Simulation summary

ordered Ba$_{0.5}$Ca$_{0.5}$As$_6$ (space group Pm, no. 6) was studied in TPSS, where its DOS near E$_F$ (about ±0.4 eV) equals 0.323 states/eV per atom.
Within GGA-PBEsol, Mo$_4$Nb$_2$Ru (space group R3m, no. 160) (remark: without LO-TO splitting) is found to have a highest-frequency Γ mode without LO–TO splitting of 236 1/cm.
Within mBJ, PtSnSe (space group Pca21) is found to have a calculated bandgap of 0.43 eV.
Within r2SCAN meta-GGA, Al$_3$PtRh$_2$ (space group P4/mmm, no. 123) is found to have a c-axis resistivity scaling figure of merit (ρ$_{0λ}$) of 26.59 10⁻¹⁶ Ω m².
zinc-blende AlP (space group F-43m) (+3% biaxial strain in the (111) plane) was studied in HSE06 hybrid DFT, where its calculated bandgap equals 2.13 eV. When unstrained AlP (F-43m) is measured, the band gap is 2.4 eV (300 K).
Within GGA-PBEsol, As$_5$Ga$_3$In$_3$P (space group Pmm2, no. 25) is found to have an atomic volume of 24.9 Å3/atom.
Within GGA-PBEsol, NbTaV$_3$ (space group Cm, no. 8) (at 3 GPa) is found to have a calculated bandgap of 0.00 eV.
Within DFT-LDA, antifluorite Na$_2$O is found to have an atomic volume of 13.3 Å3/atom. As measured, Na2O (Fm-3m) has a volume of 14.25 Å³/atom (diffraction).
ordered Ga$_{0.5}$Al$_{0.5}$S (space group P$\bar{6}$m2, no. 187) was studied in rVV10, where its atomic volume equals 22.3 Å3/atom.
Within r2SCAN meta-GGA, CaCo$_2$Ge$_2$ (space group I4/mmm, no. 139) is found to have a DOS near E$_F$ (about ±0.2 eV) of 0.366 states/eV per atom, a Drude plasma energy ħω_p averaged over directions of 3.806 eV, a free-carrier plasma energy in the ab plane of 3.363 eV, a Drude plasma energy ħω_p along the c axis of 4.565 eV, a directionally averaged resistivity–mean free path product of 18.23 10⁻¹⁶ Ω m² and a basal-plane resistivity scaling figure of merit (ρ$_{0λ}$) of 21.40 10⁻¹⁶ Ω m².
La$_2$MgY (space group I$\bar{4}$m2, no. 119) was studied in GGA-PBEsol, where its mean carrier speed at the Fermi energy equals 2.791 10⁵ m/s, its shear modulus (VRH average) equals 18.66 GPa, its E$_{VRH}$ equals 47.43 GPa, its elastic constant C$_{11}$ equals 47.72 GPa, its elastic constant C$_{12}$ equals 32.02 GPa and its elastic constant C$_{13}$ equals 24.46 GPa.
Within PET-OMat-S (machine-learned potential), ordered Ga$_{0.6}$In$_{0.4}$Bi (space group I$\bar{4}$m2, no. 119) (remark: without LO-TO splitting) is found to have a highest-frequency Γ mode without LO–TO splitting of 170 1/cm.
Within PET-MAD-S 1.6 (machine-learned potential), AuNiPb$_2$ (space group P$\bar{3}$m1, no. 164) (-1.2% biaxial strain in the (10-10) plane) is found to have a minimum optical phonon frequency ω$_{min}$ at the Γ point (imaginary modes negative) of 73.96 1/cm.
Within HSE06 hybrid DFT, Sr2Sc2O5 (space group C2/m) (at 2.5 GPa) is found to have a calculated bandgap of 4.92 eV.
AlCuNiSr (space group R3m, no. 160) was studied in r2SCAN-L, where its formation enthalpy equals -0.32 eV atom⁻¹.
CH$_4$ (space group C2/c, no. 15) (at 6 GPa) was studied in rVV10, where its minimum optical phonon frequency ω$_{min}$ at the Γ point (imaginary modes negative) equals 136.3 1/cm.
Within r2SCAN meta-GGA, CdF$_6$KY (space group P312, no. 149) is found to have a minimum optical phonon frequency ω$_{min}$ at the Γ point (imaginary modes negative) of 53.48 1/cm, a one-third of the trace of the high-frequency dielectric tensor of 2.004, a directionally averaged long-wavelength refractive index of 1.416 and an extraordinary minus ordinary refractive index of -0.067.
Within DFT-LDA, AlN (space group P4$_2$/mnm, no. 136) (-2% biaxial strain in the (110) plane) is found to have an atomic volume of 10.3 Å3/atom. In experiments on unstrained AlN (P63mc), the volume is 10.43 Å³/atom (diffraction).
Within PET-OMat-S (machine-learned potential), Fe$_2$Gd$_2$Mn (space group Immm, no. 71) (remark: without LO-TO splitting) is found to have a highest-frequency Γ mode without LO–TO splitting of 209 1/cm.
Within WC, IrNbTaTi (space group F$\bar{4}$3m, no. 216) is found to have a formation enthalpy of -0.49 eV atom⁻¹.
Within GGA-PBEsol, TiSi3C4 (space group P3m1) (at 7.5 GPa) (remark: without LO-TO splitting) is found to have a highest-frequency Γ mode without LO–TO splitting of 889 1/cm.
ordered LiIn$_{0.5}$Ga$_{0.5}$Se$_2$ (space group I$\bar{4}$2m, no. 121) was studied in GGA-PBEsol, where its formation enthalpy equals -0.85 eV atom⁻¹.
CuO$_3$Sr$_2$ (space group Immm, no. 71) (-1% uniaxial strain along [001]) was studied in PET-MAD-S 1.6 (machine-learned potential), where its strain energy equals 0.754 meV/atom and its applied uniaxial stress (σ > 0 for tension) equals -1.706 GPa.
Within PET-OMat-S (machine-learned potential), LaRu2Si2B (space group P4/mmm) is found to have an atomic volume of 15.7 Å3/atom.
Cs$_3$F$_4$Tl (space group R3m, no. 160) (+2% biaxial strain in the (0001) plane) was studied in r2SCAN meta-GGA, where its calculated direct band gap equals 5.133 eV.
Na3Ba2CaP2Bi (space group Amm2) was studied in r2SCAN+D4, where its calculated direct band gap equals 1.150 eV.
Ca3GaO (space group Pm-3m) was studied in r2SCAN+D4, where its calculated bandgap equals 0.00 eV.
Within rVV10, ordered ZrS$_{0.5}$Se$_{1.5}$ (space group P1, no. 1) (remark: doubtful: it relaxed to a cell whose proportions differ from the given one's by over 8%) is found to have a calculated bandgap of 0.36 eV.
AgCsF$_6$Hf (space group P312, no. 149) (+6.75% shear strain between [1-100] and [11-20]) was studied in HSE12, where its calculated direct band gap equals 6.034 eV, its strain energy equals 1.818 meV/atom and its stress in shear equals 0.386 GPa.
Within HSE06 hybrid DFT, ZnH2CdO2Cl2 (space group P3m1) is found to have an electron effective mass m* of 0.35 m₀.
Within HSE06 hybrid DFT, ordered Sc$_{0.5}$In$_{0.5}$N (space group P4/nmm, no. 129) (+1.5% biaxial strain in the (001) plane) is found to have a calculated bandgap of 1.56 eV.
Hg$_2$S$_5$Sn$_2$Zn (space group R3m, no. 160) was studied in HISS+SOC, where its electron effective mass m* equals 0.79 m₀.